Calculated properties

According to r2SCAN meta-GGA, hexagonal ErWB4 (P6/mmm) has a volume per atom of 10 Å^3/atom.

At the r2SCAN meta-GGA level, monoclinic LiNi4O5 (C2/m) shows a volume per atom of 9 Å^3/atom.

At the r2SCAN+rVV10 level, In5SbTe4 (I4/mmm) shows an incompressibility of 52 GPa.

According to r2SCANh, delafossite-type copper tantalum nitride has a net spin moment of 0.0 μB/atom.

At the AMSET in r2SCAN level, cubic zirconium(IV) nitride (temperature: 300, carriers: electrons, doping: 19) shows an electron mobility at room temperature (AMSET) of 364 cm2/V·s, a S (AMSET, n_e = 10¹⁹ cm⁻³, T = 300 K) of -193 μV/K and an n-type PF_max at room temperature calculated with AMSET of 19.8 μW/(cm K²).

At the r2SCAN meta-GGA level, the (11-20) surface of GaN (R3m) shows a surface energy of 2.0 J m-2.

According to r2SCAN meta-GGA, monoclinic Sr2MnWO6 (P21/c) has a volume per atom of 13 Å^3/atom. As measured, Sr2MnWO6 (P21/c) has a volume of 12.92 Å³/atom (diffraction).

According to r2SCAN+rVV10, trigonal Mo2SiS6 (P-3m1) has a ΔE_f of -0.9 eV atom⁻¹.

At the r2SCAN, at 300 K with vibrations level, orthorhombic CoO2 (cobalt dioxide) (Pnma) shows a r2SCAN volume at room temperature including vibrational effects of 9.22 Å^3/atom. In the lab, CoO2 (Cm) shows a volume of 10.12 Å³/atom (diffraction).

According to r2SCAN+rVV10, Cd2SbI (I-42d) has a shear modulus of elasticity of 8 GPa and a tensile modulus of 22 GPa.

According to HSE06 hybrid DFT, rhombohedral MgBe4Se4S (R3m) has a theoretical band gap of 3.5 eV.

At the DD-r2SCANH with spin-orbit coupling level, orthorhombic CsRbMgGeTe4 (I222) shows a theoretical band gap of 1.7 eV.

At the r2SCAN meta-GGA level, rhombohedral Cs6CdIn6Sn6 (R-3) shows an incompressibility of 14 GPa.

At the r2SCAN+rVV10 level, tetragonal Rb2MgSnTe4 (I-42m) shows a volume per atom of 36 Å^3/atom.

According to r2SCAN meta-GGA, Cr3Si-type triniobium aluminide has a volume per atom of 17 Å^3/atom.

According to r2SCAN+rVV10, orthorhombic (BF3)(PF3) (P212121) has a volume per atom of 15 Å^3/atom.

According to r2SCAN meta-GGA, orthorhombic BeTi2O5 (Cmcm) has a ρ of 3.73 g/cm3, an E_hull (compound itself excluded from the hull) of 165 meV/atom and a cohesive energy of 6.50 eV atom⁻¹.

According to r2SCAN meta-GGA, rhombohedral Ba4YBi2TaO12 (R3) has a ΔE_f of -2.7 eV atom⁻¹.

According to r2SCAN+rVV10, the (100) facet of SC16 gallium arsenide (Pa-3) has a surface energy of 0.7 J m-2. Measurements on GaAs (zinc-blende, F-43m) find a surface energy of 0.86 J/m² ((110) face).

At the r2SCAN+rVV10 level, the (01-12) facet of rhombohedral BiScSe2 (R-3m) shows an electron work function of 4.5 eV.

According to r2SCAN meta-GGA, BaAgCuSiTe4 (Cc) has a theoretical band gap of 1.2 eV.

According to r2SCAN with the gap of HSE06, with independent particles, rhombohedral B22P3S4 (R-3m) has a largest principal static electronic refractive index n(0) of 2.56 and an effective single-oscillator energy of 7.9 eV.

According to r2SCAN meta-GGA, monoclinic Ti2SnO6 (C2/c) (gap: HSE06, wavelength: 2000, thickness: 500) has a theoretical Kane energy parameter of the lowest vertical band-to-band transition of 0.03 eV.

At the r2SCAN meta-GGA level, tetragonal Be2SiSe4 (I-42m) shows a shear modulus of elasticity of 41 GPa and a tensile modulus of 99 GPa.